DFT results

Task: estimate the MACE-MPA-0 (machine-learned potential) result for ZnSn₂GeO₄ (Cm) (+1.2% equibiaxial strain in (100)).
Answer: elastic strain energy 1.905 meV atom⁻¹ and avg. in-plane stress (+ = tension) 1.492 GPa

Q: What does PW91 give for Al (Cmcm)?
A: The electronic DOS g(EF) is 0.403 states/eV per atom and the avg. Fermi velocity vF is 12.48 10⁵ m/s.

Q: What does PET-OMAD-S (machine-learned potential) give for Ru₂IrAg (Pmm2) ((001) plane strained biaxially by +1%, remaining dimensions unchanged)?
A: The elastic strain energy is 5.250 meV atom⁻¹ and the avg. in-plane stress (+ = tension) is 5.745 GPa.

Q: What does PBEsol give for Zr2V3W4Mo (Cmm2)?
A: The density of states within about 0.2 eV of the Fermi energy is 0.968 states/eV per atom.

Q: What does PBE give for Li₂TaSbO₆ (R3̄)?
A: The electron band mass is 0.63 m_e.

Task: estimate the PBE result for GaAlNSb (Pmm2).
Answer: mean atomic volume 19.1 Å³ per atom

Task: estimate the SevenNet-l3i5 (machine-learned potential) result for TiMo₂NiGe₈ (Pm).
Answer: mean atomic volume 16.4 Å³ per atom

Task: estimate the vdW-DF-cx result for WMoN₂ (C2/m).
Answer: density of states within about 0.4 eV of the Fermi energy 0.442 states/eV per atom

Q: What does GW (G0W0 from PBE) give for Ga₂AlBN₄ (Pm) ((001) plane strained biaxially by -3%, remaining dimensions unchanged)?
A: The calculated direct gap Eg,dir is 3.604 eV.

Task: estimate the PBEsol result for IrRhAl (P3m1) (remark: doubtful).
Answer: density of states within about 0.2 eV of the Fermi energy 0.857 states/eV per atom and avg. Fermi velocity vF 3.393 10⁵ m/s

Q: What does LDA give for PtCrO2 (C2/m) (+3.6% uniaxial strain along [001], other dimensions held)?
A: The density of states within about 0.4 eV of the Fermi energy is 0.274 states/eV per atom and the maximum atom-resolved spin moment is 2.383 μ_B.

Q: What does r2SCAN give for Sc₂YInO₆ (R3) (+0.5% equibiaxial strain in (0001))?
A: The mean atomic volume is 12.7 Å³ per atom.

Q: What does PBE give for InAlBi2 (R-3m) (-1.5% uniaxial strain along [0001])?
A: The mean atomic volume is 29.2 Å³ per atom.

Q: What does PBE give for PbGe (F-43m) (on the lattice of SnGe) (remark: without LO-TO splitting)?
A: The highest phonon wavenumber at q = 0 (without LO–TO splitting) is 197 cm⁻¹.

Task: estimate the WC result for chalcopyrite ZnGeP₂ (+1.5% uniaxial strain parallel to [001]).
Answer: calculated energy gap 1.07 eV
When unstrained ZnGeP2 (I-42d) is measured, the band gap is 2.0 eV (single crystal, absorption edge and electroreflectance).

Q: What does PBE give for B₂NP (R3m)?
A: The lattice constant a is 2.915 Å, the unit-cell parameter c is 14.48 Å, the ρ is 3.114 g/cm3 and the nearest-neighbor distance averaged over all atoms is 1.694 Å.